First-principles data

PET-OMat-S (machine-learned potential) predicts that MnGa2PO8 [Cmmm] has a compression modulus of 172 GPa.

HSE06 hybrid DFT gives Li2HgGeS3Se [Cc] a calculated VBM–CBM gap of 2.45 eV.

PET-OMat-S (machine-learned potential) gives Cr4SiN3 [P63/mmc] (remark: not the ground state; without LO-TO splitting) a highest phonon wavenumber at q = 0 (without LO–TO splitting) of 572 cm-1.

PET-OMat-S (machine-learned potential) gives LaInSeTe [R3m] a mean atomic volume of 35.1 Å3/atom.

r2SCAN+D3(BJ) gives HgSbAs [P3m1] (remark: doubtful) a mean magnitude of the group velocity on the Fermi surface of 8.863 10⁵ m/s.

r2SCAN meta-GGA predicts that MgIrNiIn [F-43m] has a compression modulus of 152 GPa.

SCAN predicts that AgTlVF6 [F-43m] has a total magnetic moment per atom of 0.11 Bohr magnetons per atom.

HSE06 hybrid DFT predicts that K2PbSnGeSe4 [Cm] has a calculated VBM–CBM gap of 1.27 eV.

MACE-MPA-0 (machine-learned potential) predicts that VMnCoGe [P4mm] has a stiffness matrix element C44 of 95.71 GPa, a ν_VRH of 0.320, a polycrystalline P-wave velocity of 5.563 km/s, a shear sound speed (polycrystalline) of 2.862 km/s and a Debye temperature from elastic constants of 417.4 K.

When unstrained RbCl (Fm-3m) is measured, the band gap is 8.29 eV. DFT (PBEsol) gives RbCl [Fm-3m] (constrained to the KCl lattice) a calculated VBM–CBM gap of 5.34 eV.

DFT (PBEsol) gives HfSiSe [P4/nmm] (-1% biaxial strain in the (100) plane) a calculated VBM–CBM gap of 0.00 eV.

r2SCAN meta-GGA gives MgCd3Te4 [I-42m] a calculated VBM–CBM gap of 1.62 eV.

WC gives CaTiCl6 [R-3m] (remark: doubtful: it relaxed to a cell whose proportions differ from the given one's by over 8%) a mean atomic volume of 32.1 Å3/atom.

HSE06 hybrid DFT gives CaFeNiSi2 [I-4m2] (under biaxial strain of -3% in the (001) plane, other dimensions fixed) a density of states within about 0.2 eV of the Fermi energy of 0.239 states/eV per atom, an E(ε) − E(0) of 28.80 meV per atom and a mean in-plane stress σ∥ (positive = tensile) of -11.01 GPa.

mBEEF predicts that Co4AgPd [P4/mmm] has a total magnetic moment per atom of 1.29 Bohr magnetons per atom.

DFT (PBEsol) predicts that Fr2NiF6 [Fm-3m] has a median of the optical transition energies of 9.639 eV.

r2SCAN meta-GGA gives MnFe3Pd3Ni [Pmm2] a largest Ni–ligand distance in the first coordination shell of 2.740 Å.

PET-OMAD-S (machine-learned potential) predicts that PtPdAgGa [P4mm] has a compression modulus of 161 GPa.

MN15-L predicts that RbTlIn2Cl4 [P2/m] (remark: doubtful) has a me* of 0.39 m₀.

SevenNet-l3i5 (machine-learned potential) gives Cd3In [Pm-3m] (+1.6% (001) biaxial strain) a mean atomic volume of 24.3 Å3/atom.

MVS predicts that CrPd5Te [P4/mmm] has a density of states within about 0.4 eV of the Fermi energy of 0.719 states/eV per atom and a max. atomic spin moment ms of 3.756 μ_B.

LDA (VWN)+SOC predicts that a nanosheet of ZrSnSe4 (under an in-plane biaxial strain of +1%) has a density of states within about 0.2 eV of the Fermi energy of 0.253 states/eV per atom.

As measured, N2 (Pa-3) has an optical gap of 8.5 eV (film, 6 K, VUV absorption). HSE06+D3 predicts that N [C2221] (at 1 GPa) has a calculated VBM–CBM gap of 9.24 eV.

DD-RSH-CAM predicts that C20H14N2O8 [P-1] has a calculated lowest direct bandgap of 4.025 eV.